* KTiPBr (R3m, no. 160): r²SCAN density of states within about 0.2 eV of the Fermi energy 0.318 states/eV per atom, mean Fermi velocity ⟨v_F⟩ 1.022 10⁵ m/s, spin polarization P close to the Fermi level 99.93 %, maximum local spin moment 0.750 μ_B
* NaSbTe₂ (R3̄m, no. 166): HSE06@PBE theoretical E_g 1.18 eV [measured: NaSbTe2 (alloy, Fm-3m): band gap = 0.47 eV]
* GaBP₂ (P3m1, no. 156), uniaxially strained by +2% along [0001]: PET-MAD-S 1.6 (machine-learned potential) frequency of the lowest Γ-point optical mode (negative values denote imaginary frequencies) 139.1 cm⁻¹
* o-HfO₂ (Pca2₁, no. 29): rSCAN theoretical E_g 4.94 eV [measured: HfO2 (phase not stated): band gap = 5.5 eV (approximate)]
* SnPtS4 (P-3m1): PET-OMAD-S+D3(BJ) (machine-learned potential) (remark: doubtful: it relaxed to a cell whose proportions differ from the given one's by over 8%) frequency of the lowest Γ-point optical mode (negative values denote imaginary frequencies) 47.25 cm⁻¹
* SrAl2ZrO6 (P4/mmm), at 9 GPa: rigid-ion Morse (force field) cell volume per atom 9.8 Å³/atom
* Ni₇AuIn₄ (P6̄m2, no. 187), at p = 8 GPa: GGA-PBEsol cell volume per atom 13.6 Å³/atom
* TiSi₃O₈ (I4̄2d, no. 122), ordered variant in I4̄: rigid-ion Morse (force field) energy relative to the P4̄m2 ordering -9.722 meV atom⁻¹
* SnSi₃O₈ (C2, no. 5): GGA-PBE cell volume per atom 16.4 Å³/atom
* Rb₈SnGeS₈ (F4̄3m, no. 216), uniaxially strained by +0.5% along [001]: GGA-PBEsol E_strain 0.048 meV atom⁻¹, uniaxial stress (tension positive) 0.125 GPa
* Ga₅AlAs₆ (C222, no. 21): MACE-MPA-0 (machine-learned potential) frequency of the lowest Γ-point optical mode (negative values denote imaginary frequencies) 76.19 cm⁻¹
* antiperovskite Sr₃NBi: HSEsol theoretical E_g 0.90 eV [measured: band gap = 0.89 eV (powder, diffuse reflectance)]
* WMo₃Ir₂Pt₂ (Pmm2, no. 25), uniaxially strained by +3.6% along [010]: RPBE theoretical E_g 0.00 eV
* HfZr₂CN₂ (C2/c, no. 15): r²SCAN (remark: doubtful: it includes the strain energy of another functional's geometry) energy relative to the Imm2 ordering -1.696 meV atom⁻¹
* L12 NbRu₃ (Pm3̄m, no. 221): GGA-PBE compression modulus 270 GPa
* HfNb2TiO8 (Cmm2), +4.5% biaxial strain in the (010) plane, other dimensions held: GGA-PBEsol magnetic moment per atom 0.17 μB per atom
* NbPSe (Immm, no. 71): WC density of states within about 0.2 eV of the Fermi energy 0.473 states/eV per atom
* CdZnO2 (P3m1): HSE theoretical direct band gap 1.079 eV
* AuInF4 (Cmmm): PBE+D3(BJ) (remark: without LO-TO splitting) highest optical phonon frequency at Γ 445 cm⁻¹
* WMoSe₆, atomically thin sheet: GGA-PBEsol density of states within about 0.2 eV of the Fermi energy 0.385 states/eV per atom
* TiO₂(B) (C2/m, no. 12): optB88-vdW directionally averaged hole effective mass (harmonic mean) 3.682 m_e [measured: TiO2 (anatase, I41/amd): hole mass = 0.8 m_e]
* SrPb (Cmcm): PET-MAD-S 1.6 (machine-learned potential) E_form -0.73 eV atom⁻¹
* SrZrCO (P3m1, no. 156): MACE-MPA-0 (machine-learned potential) elastic stiffness constant C44 16.64 GPa, Poisson's ratio (Voigt–Reuss–Hill average) 0.385, polycrystalline longitudinal elastic wave velocity v_l 5.256 km s⁻¹, S-wave velocity of the polycrystalline material 2.275 km s⁻¹, Debye characteristic temperature from elastic data 286.8 K
* Zr₂Ti₄NbN₇ (R3̄m, no. 166), under biaxial strain of +1.5% in the (0001) plane, other dimensions fixed: r2SCAN+rVV10 density of states within about 0.4 eV of the Fermi energy 0.402 states/eV per atom, E_strain 8.858 meV atom⁻¹, mean in-plane normal stress in the tension-positive convention 9.210 GPa